Within PBEsol, a freestanding sheet of gallium monotelluride (GaTe) is found to have a hole effective mass mh* harmonically averaged over directions of 1.729 m_e.
Fe3GaC (Pm-3m) was studied in PBEsol, where its formation energy equals -0.14 eV per atom.
Within r2SCAN, hexagonal niobium(II) sulfide (NbS) (P-6m2) is found to have a cell length a of 3.298 angstrom, a unit-cell edge length c of 3.312 angstrom, a ρ of 6.650 g/cm3 and an average nearest-neighbor distance of 2.524 angstrom. Experiment gives it a = 3.35, c = 3.2 Å (diffraction).
Within PBEsol, a freestanding sheet of VAsBr is found to have an average nearest-neighbor distance of 2.489 angstrom, a geometric thickness (center to center of the outermost atoms) of 3.243 angstrom, a cell length a of 3.305 angstrom and an average distance from the V site to its 6 nearest neighbors of 2.505 angstrom.
A freestanding sheet of tantalum(IV) telluride (TaTe2) was studied in WC (remark: doubtful), where its DOS within ~0.2 eV of EF equals 0.667 states/eV per atom.
Within SevenNet-l3i5 (machine-learned potential), tetragonal ZrHfPb2O6 (P4/mmm) is found to have an atomic volume of 14.6 Å3/atom.
tetragonal cadmium dichloride (CdCl2) (P42/nmc) was studied in LDA (remark: doubtful: it relaxed to a cell whose proportions differ from the given one's by over 8%), where its atomic volume equals 22.0 Å3/atom. Experimentally, CdCl2 (R-3m) has a volume of 24.94 Å³/atom (diffraction).
Within PET-OMat-S (machine-learned potential), monoclinic NbTa7C8 (C2/m) is found to have a VRH shear modulus G of 175.1 GPa and a polycrystalline Young's modulus (Hill) of 443.0 GPa.
Within WC, Ga3Te2S (P-3m1) (P3m1 order with 17% unlike pairs) is found to have a computed band gap of 0.00 eV.
Within LDA, orthorhombic hafnium(IV) silicate (HfSiO4) (Cmmm) (keeping the HfGeO4 lattice) (remark: without LO-TO splitting) is found to have a highest-frequency Γ mode without LO–TO splitting of 781 cm-1. As measured, unstrained HfSiO4 (I41/amd) has a highest zone-centre phonon of 1018 cm⁻¹ (Raman spectroscopy).
Sr2RuSnO6 (P4/mcc) was studied in PBEsol, where its formation energy equals -2.06 eV per atom.
Within PBEsol, layered lithium nickel dioxide (R-3m) (+0.75% (0001) biaxial strain) (remark: doubtful: the average over energy may be far from the value at the Fermi level itself, and can even change the other way) is found to have a DOS within ~0.2 eV of EF of 0.605 states/eV per atom.
Within MACE-MPA-0 (machine-learned potential), monoclinic RuZrBa2O6 (C2/m) is found to have an atomic volume of 14.7 Å3/atom.
rock-salt InP (Fm-3m) was studied in PET-MAD-S 1.6 (machine-learned potential), where its atomic volume equals 20.7 Å3/atom. Measurements on InP (F-43m) find a volume of 25.27 Å³/atom (diffraction).
Pt2SSe3 (P-3m1) (P-3m1 order with 12% unlike pairs) was studied in PBE+D3(BJ), where its DOS within ~0.4 eV of EF equals 0.230 states/eV per atom and its energy difference ΔE with respect to the P-3m1 arrangement having 25% dissimilar-atom pairs equals -0.653 meV atom⁻¹.
hexagonal MoWS4 (P-6m2) was studied in HSE06, where its computed band gap equals 1.32 eV. Experimentally, MoWS4 (alloy, P63/mmc) has a band gap of 1.4 eV (photoluminescence at ambient conditions).